Calculated properties

Task: estimate the PBEsol result for tetragonal Fe₂Co₃Ni₃ (P4mm).
Answer: DOS near EF (about ±0.4 eV) 0.927 states/eV per atom, near-EF spin polarization -43.40 % and largest on-site spin moment 2.689 μ_B

Q: What does PBEsol give for Sb replacing Si in beta-silicon nitride (1 in 12) (remark: doubtful: it includes the strain energy of another functional's geometry)?
A: The substitutional energy is 7.32 eV.

Task: estimate the HSE03 result for the (010) surface of Al4AsSb3 (Cm) (10.7 Å film).
Answer: EA 4.33 eV

Q: What does rSCAN give for Zn replacing Ni (site 2 of 2) in tetragonal Ru₃IrNi₂Al₆ (P4mm) (1 in 4) (remark: doubtful: the average over energy may be far from the value at the Fermi level itself, and can even change the other way)?
A: The DOS near EF (about ±0.4 eV) is 0.327 states/eV per atom.

Task: estimate the PBEsol result for the (11-20) surface of Ga2AlN3 (P3m1) (7.9 Å film).
Answer: surface energy γ 2.11 J m⁻²

Task: estimate the LDA result for the (10-10) surface of wurtzite ZnO (P63mc) (5.7 Å film).
Answer: ionization potential 6.27 eV
When it is measured, the ionisation energy is 7.82 eV ((10-10) face).

Q: What does r2SCAN give for tetragonal CoNiSi₄ (P4/mmm)?
A: The lattice parameter along the a axis is 3.772 angstrom and the c-axis lattice parameter is 5.326 angstrom.

Task: estimate the PBEsol result for a (010)-oriented surface of orthorhombic TaW₃ (Cmmm) (9.0 Å film).
Answer: average nearest-neighbour interatomic distance 2.704 angstrom, slab thickness d between the centres of the outermost atoms 6.880 angstrom and shortest nearest-neighbor distance 2.674 angstrom

Task: estimate the r²SCAN+D3(BJ) result for monoclinic Sc₂InAlGaN₅ (Cm) (remark: doubtful: it includes the strain energy of another functional's geometry).
Answer: excess enthalpy over a mechanical mixture of Cm Sc₂InAl₂N₅ and Cm Sc₂InGa₂N₅ -1.671 meV per atom

Q: What does PBE+D3(BJ) give for a two-dimensional (2D) nanosheet of 4H-niobium diselenide (1 layer)?
A: The formation enthalpy is -0.73 eV/atom.

Task: estimate the TPSS result for a thin film exposing the (100) face of ordered Ga₀.₅Al₀.₅N (about 10 Å thick ({11-20} on the underlying hexagonal axes), with Sb for the outermost Al).
Answer: EA 2.85 eV

Q: What does PBEsol give for rhombohedral CoPd (R-3m)?
A: The magnetization M is 1.09 Bohr magnetons per atom.
Experimentally, CoPd (alloy, Fm-3m) has a saturation moment per atom of 1.165 μB (magnetic induction).

Task: estimate the vdW-DF-cx result for a (010)-oriented surface of monoclinic ordered Mg₀.₅Zn₀.₅O (C2/m) (6.0 Å film).
Answer: ionization potential 4.60 eV

Task: estimate the PBE result for Sn4S6TeSe (Cm).
Answer: D_calc 4.624 g cm⁻³, average nearest-neighbour interatomic distance 2.642 angstrom, lattice parameter along the a axis 13.01 angstrom, b-axis length 7.762 angstrom, c-axis lattice parameter 7.527 angstrom and β angle of the conventional unit cell 124.3 °

Q: What does PBEsol give for a (11-20)-oriented surface of hexagonal ordered W₀.₅Mo₀.₅C (P-6m2) (4.3 Å film)?
A: The DOS near EF (about ±0.2 eV) is 0.697 states/eV per atom.

Q: What does MACE-MPA-0 (machine-learned potential) give for trigonal Zr₂AlRu₃ (P-3m1)?
A: The formation enthalpy is -0.69 eV/atom.